Calculated properties

Nb2WMo2 [I4/mmm, tetragonal], under uniaxial strain of -3% in the [100] direction; PBEsol; electronic DOS in a window of about ±0.2 eV centered on the Fermi energy 0.533 states/eV per atom
NbMo3S8 [Imm2, orthorhombic]; PBE+D3(BJ); maximum first-shell bond length around niobium 2.445 Å
ZnSnO2 [P4mm]; RPBE (remark: doubtful: it includes the strain energy of another functional's geometry); formation energy per atom -1.12 eV per atom
B2 ZrOs; PBE; ρ 13.22 g/cm^3; mean distance to the closest neighbouring atom 2.842 Å; lattice parameter a 3.282 Å; mean distance d_avg of the 8 nearest atoms from the Zr site 2.842 Å [measured: a = 3.263 Å (diffraction)]